Computed values

According to optB88-vdW, the nickel platinum telluride NiPtTe4 (C2/m) has a density of electronic states g(E) within roughly 0.4 eV on either side of the Fermi level of 0.451 states/eV per atom.

At the HSE06@PBE level, the (010) facet of sinoite (Si2N2O) (11.0 Å film) shows an E_vac − E_CBM of 2.8 eV.

At the HSE06@PBE level, the aluminum indium gallium oxide AlInGa2O6 (R3) shows a calculated band gap of 4.3 eV.

According to DFT (PBEsol), the (11-20) facet of AuCu3 intermetallic (R-3m) (6.7 Å film) has a mean nearest-neighbour (NN) spacing of 2.467 Å, a film thickness t from the outermost nuclear positions of 5.678 Å and a minimum nearest-neighbour distance of 2.387 Å.

According to SevenNet-0 (machine-learned potential), the (11-20) facet of Ba2AgAuBi2 intermetallic (P-6m2) (7.5 Å film) has an E_surf of 0.4 J/m2.

At the r2SCAN meta-GGA level, a neutral vacant Fe site (Va_Fe) in lithium iron phosphide LiFeP (P4/nmm) (24-atom cell) shows a density of electronic states g(E) within roughly 0.4 eV on either side of the Fermi level of 0.423 states/eV per atom.

At the HSE06@PBE level, WMo2S6 (Cm) shows a calculated min. direct gap of 1.472 eV.

At the DFT (PBE) level, the zirconium niobium nitride ZrNbN2 (P-6m2) shows a lattice parameter a of 3.070 Å and a c-axis length of 5.572 Å.

At the MACE-MPA-0 (machine-learned potential) level, Li3SbO4 (I4/mmm) shows a volume of 10 A^3/atom. As measured, Li3SbO4 (P2/c) has a volume of 9.49 Å³/atom (293 K, diffraction).

At the DFT (PBE) level, ordered WS0.5Se1.5 (P-3m1) shows a calculated widest gap in the density of states around E_F of 0.604 eV and a calculated energy gap between occupied and unoccupied states of 0.604 eV.

At the DFT (PBEsol) level, the (010) facet of titanium platinum silicide TiPtSi2 (Pmn21) (11.2 Å film) shows an electron work function of 4.0 eV.

At the r2SCAN meta-GGA level, LaB5C (P4mm) shows a density of electronic states g(E) within roughly 0.4 eV on either side of the Fermi level of 0.229 states/eV per atom.

According to r2SCAN meta-GGA, galena (PbS) (Fm-3m) has a bulk elastic modulus of 60 GPa. In experiments on it, the bulk modulus is 62 GPa (cubic, polycrystal, 293 K).

At the DFT (PBE) level, Al5Sb3PAs (P1) shows a mean interatomic distance between antimony and its 4 nearest neighbouring atoms of 2.681 Å.

According to PBE+D3, the magnesium cadmium mercury telluride Mg2Cd3HgTe6 (C2) has a volume of 34 A^3/atom.

According to HSE06@PBE, CdZn3O4 (Pm) has a calculated band gap of 1.9 eV. When CdZn3O4 (alloy, P63mc) is measured, the band gap is 2.46 eV (film, near-band-edge luminescence).

According to DFT (PBE), the (11-20) surface of NaCrSe2 (R-3m) (7.3 Å film) has a net magnetic moment μ of 0.8 μB per atom.

At the HSE06 hybrid DFT level, MgZnPI (P3m1) shows a calculated min. direct gap of 1.731 eV.

At the PET-OMat-S (machine-learned potential) level, Ga4PAs2Sb (P-42m) shows a bulk elastic modulus of 57 GPa.

At the r2SCAN meta-GGA level, BaPbMoWO8 (I-4) shows a volume of 16 A^3/atom.

At the DFT (PBEsol) level, a substitutional In impurity at the Cd site (In_Cd) in cadmium zinc titanium selenide CdZnTiSe4 (I-4) (under -3% of biaxial strain in the (001) plane, 1 in 5) shows a calculated widest gap in the density of states around E_F of 0.708 eV and a calculated energy gap between occupied and unoccupied states of 0.000 eV.

According to LAK, a 2D form of rhombohedral MoS2 (2 layers) (remark: doubtful) has an ionization energy of 5.7 eV. In experiments on MoS2 (2H monolayer, P63/mmc), the ionisation energy is 6.02 eV (monolayer, UPS).

At the HSE06@PBE level, the zinc oxide ZnO shows a calculated band gap of 2.4 eV. As measured, it has a band gap of 3.37 eV (wurtzite, bulk).

According to r2SCAN+D3(BJ), WMoTeSSe2 (Pm) has a harmonic average of the effective mass of holes over crystal directions of 0.990 m₀ and a mixing enthalpy with respect to Pm WMoS2Se2 and Pm WMoTe2Se2 of 12.29 meV atom⁻¹.

According to DFT-LDA, the (010) facet of TaWMo intermetallic (Fmm2) (11.5 Å film) has a density of electronic states g(E) within roughly 0.2 eV on either side of the Fermi level of 0.719 states/eV per atom.

According to r2SCAN meta-GGA, BaSrAl4Ga4 intermetallic (C2/m) (remark: doubtful: it includes the strain energy of another functional's geometry) has an E_f of -0.4 eV per atom.

At the PBE+D3 level, a 2D form of BiSbSeTe2 (C2/m) (2 layers) shows an E_vac − E_CBM of 4.3 eV.

At the DFT (PBE) level, YB12 (Fm-3m) shows a volume of 8 A^3/atom. In the lab, YB12 (Fm-3m) shows a volume of 8.11 Å³/atom (diffraction).

According to r2SCAN+rVV10, a neutral Ti-on-Hf antisite defect (Ti_Hf) in hafnium titanium nitride HfTiN (Cmmm) (24-atom cell) has a density of electronic states g(E) within roughly 0.4 eV on either side of the Fermi level of 0.458 states/eV per atom.

According to HSE06@PBE, the (001) facet of alpha-cristobalite SiO2 (8.8 Å film) has a calculated min. direct gap of 5.572 eV. In the lab, bulk SiO2 (P42/mnm) shows an optical gap of 8.75 eV (single crystal, 290 K, optical absorption threshold).

According to DFT (PBE), GeC3Si4O16 (C2) has a mean interatomic distance between germanium and its 4 nearest neighbouring atoms of 1.742 Å and a mean interatomic distance between carbon and its 4 nearest neighbouring atoms of 1.394 Å.

According to rSCAN, the (110) facet of thortveitite-type Cd2V2O7 (5.4 Å film) (remark: doubtful: it includes the strain energy of another functional's geometry) has an E_surf of 0.6 J/m2.